MnPt (P4/mmm) by r²SCANh (remark: in its own antiferromagnetic order) -> net magnetic moment μ 0.00 μB per atom
alpha-Fe2O3 (R-3c) by rVV10 -> site-resolved spin magnetic moment of Fe 3.25 μ_B; vs expt.: ordered moment = 5 μB (α, corundum, for Fe, approximate, neutron diffraction)
monoclinic germanium phosphide, r2SCAN+rVV10 optimized structure by G₀W₀@HSE06 -> calculated direct band gap 1.52 eV; vs expt.: band gap = 0.9 eV
orthorhombic TmFeO3 (thulium orthoferrite) (Pnma) by r²SCAN0 -> volume 10.8 Å³/atom; vs expt.: volume = 11.10 Å³/atom (diffraction)